First-principles data

1. φ-AgIn2 (space group #140): DFT-PBEsol formation energy from the elements -0.05 eV/atom
2. trigonal ordered In0.5Al0.5N (space group #156), (10-10)-plane biaxial strain: -3.6%: GW (G₀W₀@PBEsol) calculated Eg^dir 2.038 eV [experimental value: In0.5Al0.5N (alloy, wurtzite, P63mc): optical gap = 2.56 eV (film, sputtered on sapphire, degenerate n-type 10^20-10^21 cm-3, Burstein-Moss shifted)]
3. rock-salt LaTe, at p = 1.5 GPa: DFT-PBEsol near-Fermi-level density of states (DOS, window half-width ≈ 0.2 eV) 0.664 states/eV per atom, avg. Fermi velocity vF 6.650 10⁵ m/s, ħω_p (directional average) 5.066 eV, directionally averaged resistivity–mean free path product 13.55 10⁻¹⁶ Ω m²
4. tetragonal BaCu2Se2 (space group #139), (001)-plane biaxial strain: -1.5%: DFT-PBEsol (remark: without LO-TO splitting) highest-frequency Γ mode without LO–TO splitting 187 cm^-1
5. Al (space group Fm-3m), at 12 GPa: DFT-PBE volume per atom 14.7 Å3/atom [experimental value: Al (Fm-3m) at ambient pressure: volume = 16.60 Å³/atom (diffraction)]
6. 8H-SiC (space group #186), initial space group P63mc, form 2: RPBE calculated Eg 1.79 eV [experimental value: band gap = 2.86 eV (8H, indirect, exciton gap)]
7. rhombohedral NaInSe2 (space group #166): DFT-PBEsol calculated Eg^dir 1.217 eV
8. cubic TaTiRh6 (space group #225): PET-OMAD-S (machine-learned potential) transverse acoustic velocity vT in polycrystalline form 3.358 km/s, ΘD (elastic) 461.9 K
9. D022 TiAl3 (space group I4/mmm): rVV10 (remark: without LO-TO splitting) highest-frequency Γ mode without LO–TO splitting 351 cm^-1
10. cubic W3Ni (space group #221): DFT-PBE near-Fermi-level density of states (DOS, window half-width ≈ 0.2 eV) 0.800 states/eV per atom, avg. Fermi velocity vF 5.207 10⁵ m/s
11. zinc-blende GaP (space group F-43m), +1.6% biaxial strain in the (001) plane: DFT-PBEsol hole effective mass (harmonic mean over directions) 0.194 m₀, Voigt–Reuss–Hill shear modulus 52.11 GPa, Young's modulus (Voigt–Reuss–Hill average) 128.1 GPa, strain energy 4.118 meV per atom, half-trace of the in-plane stress tensor (compression negative) 2.024 GPa [experimental value: unstrained GaP (F-43m): hole mass = 0.5 m_e (298 K), shear modulus = 56.5 GPa, Young's modulus = 139 GPa (polycrystal, 298 K)]
12. tetragonal Ge2SiC (space group #115), -1% [001] uniaxial strain: DFT-PBE near-Fermi-level density of states (DOS, window half-width ≈ 0.2 eV) 0.053 states/eV per atom
13. Sn2GeSi (space group P-4m2), +1.2% biaxial strain in the (001) plane: DFT-PBE volume per atom 29.2 Å3/atom
14. rhombohedral ordered Ge0.5Si0.5C (space group #160), (0001)-plane biaxial strain: +0.8%: PBE0@PBE calculated Eg 1.76 eV
15. trigonal MoVC2 (space group #164): DFT-PBEsol bulk modulus B 331 GPa
16. ScN (space group Fm-3m), on the lattice of LuN: DFT-HSE06 calculated Eg 1.13 eV [experimental value: unstrained ScN (rock salt, Fm-3m): band gap = 1.2 eV (ARPES)]